Computed values

Experiment gives RbCdF3 (Pm-3m) a longitudinal speed of sound of 4.387 km/s (cubic perovskite, 298 K, Hill average of single-crystal elastic constants, ultrasonic pulse), a transverse speed of sound of 2.274 km/s (cubic perovskite, 298 K, Hill average of single-crystal elastic constants, ultrasonic pulse) and a Debye temperature of 294.5 K (perovskite (cubic), 298 K, from elastic constants, from room-temperature elastic constants, Hill average). Calculations on RbCdF3 (Pm-3m) with SevenNet-0 (machine-learned potential) yield a polycrystalline longitudinal elastic wave velocity vl of 4.253 km/s, a polycrystalline shear wave velocity of 2.189 km/s and an elastic Debye temperature θD of 276.9 K.
With GGA-PBE, we obtain for the (101̄0) face of Y₂CO (No. 166) (5.0 Å thick layer) a calculated band gap of 0.00 eV.
With GGA-PBEsol, we obtain for a (112̄0)-oriented slab of CrB₂ (thickness ≈ 7 Å, V substituted for the outermost Cr) an average nearest-neighbor distance of 1.867 Å, a vertical distance between the top and bottom atoms of 6.022 Å and a first-neighbor distance from a substitutional site to the film's host atoms of 2.163 Å.
Calculations on a neutral Au monovacancy (10-fold site) in Sc₃Au₃Ga₈ (No. 12) (28 atoms/cell) with LDA yield a density of electronic states g(E) within roughly 0.4 eV on either side of the Fermi level of 0.420 states/eV per atom.
Calculations on CaMoS₂Cl (No. 119) with PET-OMat-S (machine-learned potential) yield an enthalpy of formation of -1.13 eV per atom.
Calculations on a sheet of GaS (P63mc) (2 layers) with MS2 yield an EA of 3.77 eV.
Calculations on the (010) face of Ti₂SO (No. 44) (9.2 Å thick layer) with GGA-PBE yield a surface energy σ of 1.74 J/m².
With PET-OMat-S (machine-learned potential), we obtain for the (001) face of molybdomenite (PbSeO₃) (19.2 Å thick layer) (remark: doubtful: the cells may differ in a second way, such as a distortion that only some of them made, so their differences needn't come from the stated change) a surface energy σ of 0.09 J/m².
Experimentally, MoC (phase not stated) has a density of 8.5 g/cm³ (pycnometry). With GGA-PBEsol, we obtain for MoC (No. 194) a length of lattice vector a of 2.886 Å, a c of 5.676 Å, a density of 8.758 g cm⁻³, an average nearest-neighbor distance of 2.189 Å and a shortest interatomic distance of 2.189 Å.
Calculations on BaSrZrSnO₆ (No. 82) with rigid-ion Morse (force field) (remark: doubtful) yield a mean atomic volume of 14.2 Å³ per atom.
Calculations on the (100) face of ordered Ge₀.₅Si₀.₅O₂ (No. 31) (5.6 Å thick layer) with GGA-PBE (remark: doubtful: it includes the strain energy of another functional's geometry) yield a surface energy σ of 0.91 J/m².
Calculations on the (101̄1) face of OsPt₄ (No. 166) (9.5 Å thick layer) with GGA-PBEsol yield a density of electronic states g(E) within roughly 0.2 eV on either side of the Fermi level of 1.274 states/eV per atom.
Calculations on the (010) face of Mn₃As₂ (No. 12) (3.5 Å thick layer) with r²SCAN yield a density of electronic states g(E) within roughly 0.2 eV on either side of the Fermi level of 0.692 states/eV per atom, a spin polarisation of the electronic states near the Fermi level of -35.01 % and a largest atomic spin magnetic moment of 3.513 μ_B.
With GGA-PBEsol, we obtain for the (010) surface of Y2Hf2O7 (C2/m) (9.4 Å film) an average nearest-neighbor distance of 1.999 Å, a film thickness (nucleus to nucleus) of 8.223 Å and a shortest interatomic distance of 1.924 Å.
With RPBE, we obtain for the (100) face of D022 TiAl₃ (3.8 Å thick layer) (remark: doubtful: it includes the strain energy of another functional's geometry) a surface energy σ of 1.62 J/m².
Calculations on LiSrAl₃P₄ (No. 215) with PET-OMat-S (machine-learned potential) yield a G_VRH of 12.18 GPa, a Young's modulus (Voigt–Reuss–Hill average) of 34.17 GPa, an elastic stiffness coefficient c11 of 82.70 GPa, an elastic stiffness coefficient c12 of 45.77 GPa, an elastic stiffness coefficient c44 of 9.17 GPa and a maximum zone-centre vibrational frequency of the computational cell of 510.3 cm-1.
Calculations on a 2D form of 1T-PtSe₂ (3 ML) with LDA (remark: doubtful) yield a density of electronic states g(E) within roughly 0.2 eV on either side of the Fermi level of 0.192 states/eV per atom.
Calculations on neutral antisite Se on the Mo sublattice (site 1 of 3) in ordered W₀.₂₅Mo₀.₇₅Se₂ (No. 25) (24-atom cell, chemical potentials of the pure elements) with r²SCAN (remark: doubtful: it includes the strain energy of another functional's geometry) yield a defect formation enthalpy ΔHf of 5.64 eV.
Calculations on a substitutional Ag impurity at the Cd site in CdTe (1 in every 16 substituted) with GGA-PBE (remark: doubtful: it includes the strain energy of another functional's geometry) yield a ΔE_sub of 1.38 eV.
With GGA-PBEsol, we obtain for the (100) surface of PdNiGeSi (Pmn21) (6.9 Å film) a surface energy σ of 1.63 J/m².
Calculations on the (110) face of half-Heusler YAuPb (9.5 Å thick layer) with r²SCAN yield a density of electronic states g(E) within roughly 0.2 eV on either side of the Fermi level of 0.388 states/eV per atom.
With r²SCAN+D3(BJ), we obtain for Mo2SSe3 (P3m1) a length of lattice vector a of 3.268 Å and a c of 12.85 Å.
Experimentally, CoSi2 (Fm-3m) has a work function of 4.77 eV (photoemission in ultrahigh vacuum). With GGA-PBE, we obtain for the (111) surface of fluorite-type CoSi2 (Fm-3m) (15.3 Å film) a work function of 5.10 eV.
Calculations on HfGeO₄ (No. 22) with GGA-PBE yield an orientationally averaged electronic relative permittivity εr,∞ of 4.243 and a polarization-averaged long-wavelength refractive index of 2.060.
Calculations on the (100) face of cristobalite-type AlPO₄ (No. 82) (10.2 Å thick layer) with GGA-PBE yield a surface energy σ of 1.06 J/m².
Calculations on the (100) face of MoRuN₂ (No. 58) (7.4 Å thick layer) with GGA-PBE yield a surface energy σ of 0.98 J/m².
With LAK, we obtain for CoAu₃ (No. 221) (remark: not the ground state; doubtful: it includes the strain energy of another functional's geometry) an enthalpy of formation of 0.24 eV per atom.
Calculations on Si₃C (No. 160) with GGA-PBEsol yield a length of lattice vector a of 3.309 Å, a c of 17.98 Å, a density of 2.812 g cm⁻³, an average nearest-neighbor distance of 2.013 Å and a shortest interatomic distance of 1.906 Å.
Calculations on the (101̄0) face of NbSiC₂ (No. 186) (5.5 Å thick layer) with LDA yield an average nearest-neighbor distance of 1.870 Å, a film thickness (nucleus to nucleus) of 5.101 Å and a shortest interatomic distance of 1.804 Å.
With GGA-PBEsol, we obtain for a substitutional Li impurity at the Mg site in ordered Mg₀.₅Zn₀.₅Cl₂ (No. 115) (1 in every 4 substituted) (remark: doubtful: it includes the strain energy of another functional's geometry) a ΔE_sub of 2.41 eV.
Calculations on the (001) face of PdNiGe (No. 129) (6.2 Å thick layer) with GGA-PBEsol yield a surface energy σ of 1.26 J/m².
With PW91, we obtain for PtNi₃GeSi (No. 156) (remark: doubtful: it includes the strain energy of another functional's geometry) an enthalpy of formation of -0.32 eV per atom.